{"compound": "As2 O5", "space_group": "P212121, orthorhombic", "method": "PBE0", "calculated band gap [eV]": 4.48}
{"compound": "Cu1 Rb1 S3 Zr1", "space_group": "Cmcm, orthorhombic", "system": "at the r²SCAN equilibrium geometry", "method": "B3LYP", "calculated band gap [eV]": 1.89, "expt.": "band gap = 1.44 eV (diffuse reflectance)"}
{"compound": "Cs3 Cu2 I5", "space_group": "Pnma, orthorhombic", "method": "r2SCAN, corrected for spin-orbit coupling", "calculated band gap [eV]": 2.82, "expt.": "optical gap = 4.1 eV (300 K, lowest peak of the photoluminescence excitation spectrum)"}
{"compound": "B3 Ca5 F1 O9", "space_group": "Cm, monoclinic", "method": "PBE0", "calculated band gap [eV]": 6.73}
{"compound": "K2 O4 W1", "space_group": "C2/m, monoclinic", "method": "PBE0", "calculated band gap [eV]": 6.89}
{"compound": "Ga1 K1 Se4 Sn1", "space_group": "I222, orthorhombic", "system": "geometry from r2SCAN plus rVV10 nonlocal correlation", "method": "DD-RSH-CAM with spin-orbit coupling", "calculated band gap [eV]": 3.30, "expt.": "Ga1 K1 Se4 Sn1 (γ, cubic, Pa-3): band gap = 2.1 eV"}
{"compound": "orthorhombic BaBr2", "space_group": "Pnma", "system": "on the r2SCAN+rVV10 structure", "method": "PBE0", "calculated band gap [eV]": 6.06}
{"compound": "B2 CsI", "system": "geometry from r2SCAN plus rVV10 nonlocal correlation", "method": "G₀W₀@HSE06", "calculated band gap [eV]": 6.41, "expt.": "band gap = 6.3 eV (B2 (CsCl-type))"}
{"compound": "O4 V1 Y1", "space_group": "I41/amd, tetragonal", "system": "at the r²SCAN equilibrium geometry", "method": "PBE0", "calculated band gap [eV]": 5.26, "expt.": "band gap = 3.8 eV"}
{"compound": "rutile TiO2", "system": "at the r²SCAN equilibrium geometry", "method": "an optimally tuned hybrid", "calculated band gap [eV]": 3.39, "expt.": "band gap = 3.06 eV (rutile, 298 K)"}
{"compound": "Ba3GeS5", "space_group": "Pnma", "method": "PBE0", "calculated band gap [eV]": 3.94, "expt.": "band gap = 3.0 eV (orthorhombic, single crystal)"}
{"compound": "As1 Ce1 Rh1", "space_group": "Pnma, orthorhombic", "method": "HSEsol", "calculated band gap [eV]": 0.00}
{"compound": "Ce1 P2 S7 Tl2", "space_group": "P21/c, monoclinic", "system": "geometry from r2SCAN plus rVV10 nonlocal correlation", "method": "CAM-B3LYP", "calculated band gap [eV]": 5.97}
{"compound": "Cl1 O1 V1", "space_group": "Pmmn, orthorhombic", "system": "cell and atomic positions from r²SCAN+U+rVV10", "method": "r2SCANh", "calculated band gap [eV]": 2.30, "expt.": "optical gap = 2.1 eV (roughly, at an unstated temperature, by optical absorption, on thin flakes)"}
{"compound": "B10 Ba2 O17", "space_group": "P-1, triclinic", "method": "r2SCANh", "calculated band gap [eV]": 7.38}
{"compound": "Cs1 La1 O12 P4", "space_group": "P21, monoclinic", "system": "at the r²SCAN equilibrium geometry", "method": "G₀W₀@r2SCAN", "calculated band gap [eV]": 9.04}
{"compound": "defect chalcopyrite ZnGa2S4", "system": "at the r²SCAN equilibrium geometry", "method": "mBJ", "calculated band gap [eV]": 3.69}
{"compound": "antifluorite Na2O", "method": "AM05", "calculated band gap [eV]": 1.99}
{"compound": "monoclinic WO3", "space_group": "P21/c, monoclinic", "method": "revPBE", "calculated band gap [eV]": 1.45, "expt.": "band gap = 2.7 eV (indirect)"}
{"compound": "B4 Li2 O7", "space_group": "I41cd, tetragonal", "method": "r2SCAN0", "calculated band gap [eV]": 8.92, "expt.": "optical gap = 7.3 eV (absorption edge)"}
{"compound": "Bi1 O12 P3 Pb3", "space_group": "Cc, monoclinic", "system": "at the r²SCAN equilibrium geometry", "method": "an optimally tuned hybrid with spin-orbit coupling", "calculated band gap [eV]": 5.16}
{"compound": "Cl1 Na3 O4 W1", "space_group": "P4/nmm, tetragonal", "method": "HSEsol", "calculated band gap [eV]": 6.24}
{"compound": "Ga1 S9 Sb1 Sm4", "space_group": "Aea2, orthorhombic", "system": "at the r²SCAN equilibrium geometry", "method": "mTASK", "remark": "4f levels left out", "calculated band gap [eV]": 3.45, "expt.": "band gap = 2.23 eV (orthorhombic)"}
{"compound": "matlockite-type BaClF", "space_group": "P4/nmm", "method": "LDA", "calculated band gap [eV]": 5.05}
{"compound": "Fe1 O3 Tm1", "space_group": "Pnma, orthorhombic", "method": "revPBE", "remark": "4f levels left out", "calculated band gap [eV]": 0.69}
{"compound": "Fe2SiO4", "space_group": "Pnma", "method": "LDA", "calculated band gap [eV]": 0.00}
{"compound": "Pd1 Se1", "space_group": "P42/mbc, tetragonal", "system": "at the r²SCAN equilibrium geometry", "method": "G₀W₀@r2SCAN", "calculated band gap [eV]": 0.70, "expt.": "Pd1 Se1 (P42/m): band gap = 0.2 eV (thermal gap)"}
{"compound": "double perovskite Sr2CaWO6", "space_group": "P21/c, monoclinic", "system": "at the r²SCAN equilibrium geometry", "method": "HSE06 with spin-orbit coupling", "calculated band gap [eV]": 4.61, "expt.": "band gap = 3.51 eV (double perovskite, powder, optical gap quoted from earlier work)"}
{"compound": "2H-GaS", "system": "geometry from r2SCAN plus rVV10 nonlocal correlation", "method": "evGW0", "calculated band gap [eV]": 2.88, "expt.": "band gap = 2.5 eV"}
{"compound": "Li4GeS4", "space_group": "Pnma", "system": "on the r2SCAN structure", "method": "G₀W₀@r2SCAN", "calculated band gap [eV]": 4.56, "expt.": "band gap = 4.13 eV (orthorhombic)"}
{"compound": "Tl2Hg3Se4", "space_group": "C2/c", "system": "on the r2SCAN+rVV10 structure", "method": "B3LYP", "remark": "it relaxed far from the starting structure", "calculated band gap [eV]": 2.13, "expt.": "optical gap = 1.57 eV (at an unstated temperature)"}
{"compound": "B2 CsBr", "system": "geometry from r2SCAN plus rVV10 nonlocal correlation", "method": "DD-RSH-CAM with spin-orbit coupling", "calculated band gap [eV]": 7.32, "expt.": "band gap = 7.3 eV (CsCl type, mostly low-temperature values)"}